Simulation summary

compound	space group	case	functional	remark	result	measured
RbAuCl4	P21/c	lattice parameters set to KAuCl4 values	optB88-vdW	-	computed minimum direct energy gap 0.946 eV	-
Mo2Sn3S6Se4	P3m1	lattice parameters set to V2Sn3S6Se4 values	HSE	-	computed band gap Eg 0.00 eV	-
Mo8Ru	I4/mmm	-	SevenNet-0 (machine-learned potential)	-	E_form -0.04 eV per atom	-
As4SeS2	R-3m	-	rVV10	-	Hill-averaged shear modulus GH 25.66 GPa; E_Hill 64.75 GPa; stiffness matrix element C11 107.1 GPa; stiffness matrix element C12 37.98 GPa; stiffness matrix element C13 29.90 GPa; stiffness matrix element C33 43.35 GPa	-
Co11Si5	Pm-3m	-	HISS	-	computed band gap Eg 0.00 eV	-
Y5CoAu4	P4/mmm	-	GGA-PBEsol	-	density of states N(E) averaged over approximately EF ± 0.2 eV 0.704 states/eV per atom; spin polarization ratio near the Fermi energy 1.17 %; maximum local spin moment 0.924 μ_B	-
Y6PbGe3Si4	P1	-3% (001) biaxial strain	MACE-MPA-0 (machine-learned potential)	-	energy difference ΔE with respect to the unstrained lattice 18.88 meV/atom; mean biaxial stress (tension positive) -4.608 GPa	-
CN6O	Pnma	biaxially strained by +2.25% in the (001) plane, cell otherwise fixed	r2SCAN+D3(BJ)	doubtful: two programs disagree under rev-vdW-DF2	electron effective mass 3.34 m₀	-
C6H6INO	P21	-	r2SCAN+rVV10+SOC	-	hole effective mass (harmonic mean over directions) 1.893 m₀	-
Mg6Si2NF	Fm-3m	-0.8% (111) biaxial strain	B3LYP	-	energy difference ΔE with respect to the unstrained lattice 1.036 meV/atom; mean biaxial stress (tension positive) -1.234 GPa	-
Pb3CdSeTe3	Cm	biaxially strained by +3% in the (001) plane, cell otherwise fixed	v2-sregTM	-	computed band gap Eg 0.96 eV	-
VS2	P63mc	-	r2SCAN+D3(BJ)	-	E_form -1.06 eV per atom	-
Sr2Ag2PSb	P-6m2	-	GGA-PBEsol	-	E_form -0.74 eV per atom	-
C4H8N3O4As	P1	-	PBEsol+D3(BJ)	doubtful	hole effective mass (harmonic mean over directions) 5.105 m₀	-
BaVSSe2	Amm2	FM	vdW-DF-cx	doubtful: the average over energy may be far from the value at the Fermi level itself, and can even change the other way	density of states N(E) averaged over approximately EF ± 0.2 eV 0.778 states/eV per atom	-
PbMn2Cl6	P-31m	+2% uniaxial strain along [0001], other dimensions held	PBEsol+DMFT	-	largest long-lived d-shell local moment in the paramagnetic state 4.853 μ_B; largest unscreened (instantaneous) d-shell local moment 4.868 μ_B	-
PdCuAu6	I4/mmm	-	DFT-LDA	-	density of states N(E) averaged over approximately EF ± 0.2 eV 0.342 states/eV per atom	-
Ti2SnS4Te2	Cm	-	r2SCAN+rVV10	-	cell parameter a 14.86 angstrom; cell length b 3.565 angstrom; c 8.888 angstrom; volumetric mass density 4.465 g/cm^3; average nearest-neighbor distance ⟨dNN⟩ 2.509 angstrom; ∠(a, c) of the conventional cell 109.1 degrees	-
MgZnO2	Pmmn	-	GGA-PBEsol	-	cell parameter a 3.008 angstrom; cell length b 4.241 angstrom; c 5.987 angstrom; volumetric mass density 5.292 g/cm^3; average nearest-neighbor distance ⟨dNN⟩ 2.105 angstrom	-
Nb2Cr3Ru	R-3m	-	MACE-MPA-0 (machine-learned potential)	-	E_form -0.09 eV per atom	-
Fe7Ga3	C2/m	-	PBEsol+DMFT	-	computed band gap Eg 0.00 eV	-
ScNbCoSi2	C2/m	-	GGA-PBEsol	-	density of states N(E) averaged over approximately EF ± 0.2 eV 0.716 states/eV per atom	-
ZrTiSe6	P-1	-	rev-vdW-DF2	-	computed minimum direct energy gap 0.312 eV	-
gray As	R-3m	-	rVV10	-	V/N 23.8 Å3/atom	volume = 21.33 Å³/atom (78 K, diffraction)